First-principles data

| compound | space group | system | theory | remark | result | measured |
|---|---|---|---|---|---|---|
| cubic Ag3Co | Pm-3m, no. 221 | - | optB88-vdW | - | bulk modulus B0 103 GPa | - |
| tetragonal Zn4Li10O9 | P4_2/nmc, no. 137 | - | DD-RSH-CAM | - | theoretical energy gap 6.16 eV | - |
| tetragonal Ir4TaCa2Si3 | P-4m2, no. 115 | - | MS-B86bl | - | enthalpy of formation -0.73 eV/atom | - |
| tetragonal Ba4SbAsBr2 | I-4m2, no. 119 | - | r²SCAN | - | second-order elastic constant C13 9.77 GPa; second-order elastic constant C33 40.19 GPa; second-order elastic constant C44 10.79 GPa; Poisson's ratio (Voigt–Reuss–Hill average) 0.248; longitudinal sound velocity vl (polycrystalline) 3.177 km s⁻¹; isotropic aggregate VS 1.839 km s⁻¹ | - |
| trigonal SnB2O3F2 | P31m, no. 157 | - | HSE06 | - | theoretical energy gap 5.71 eV | band gap 5.1 eV (powder, UV-vis reflectance) |
| trigonal TiBaSe3 | P3m1, no. 156 | +4.5% shear strain between [0001] and [11-20] | optB88-vdW | - | strain energy 4.914 meV per atom; shear stress τ 1.266 GPa | - |
| TaMo3Ni2Co2 | Fmm2 | - | PET-OMat-S (machine-learned potential) | - | G_VRH 89.98 GPa; E_Hill 238.4 GPa; Poisson's ratio (Voigt–Reuss–Hill average) 0.325; longitudinal sound velocity vl (polycrystalline) 5.620 km s⁻¹; isotropic aggregate VS 2.862 km s⁻¹; elastic Debye temperature θD 402.9 K | - |
| monoclinic Zr6CN5 | C2/m, no. 12 | - | PBEsol | - | mean atomic volume 12.0 Å^3/atom | - |
| tetragonal AlZn7Eu2 | P-4m2, no. 115 | -1% uniaxial strain along [110] | r²SCAN | doubtful | density of states N(E) averaged over approximately EF ± 0.2 eV 0.916 states/eV per atom; spin polarisation near the Fermi level 45.77 % | - |
| hexagonal InZr2N | P6_3/mmc, no. 194 | +0.5% uniaxial strain along [0001] | HSE06 | - | theoretical energy gap 0.00 eV | - |
| BiSe2 | C2/m | - | HSE06+D3(BJ) | - | theoretical direct gap Eg,dir 1.323 eV | - |
| triclinic C12H12Br2Cl2CuN2 | P-1, no. 2 | +3% biaxial strain in the (001) plane | rVV10 | - | mean atomic volume 12.3 Å^3/atom | unstrained C12H12Br2Cl2CuN2 (P-1): volume 12.40 Å³/atom (111 K, diffraction) |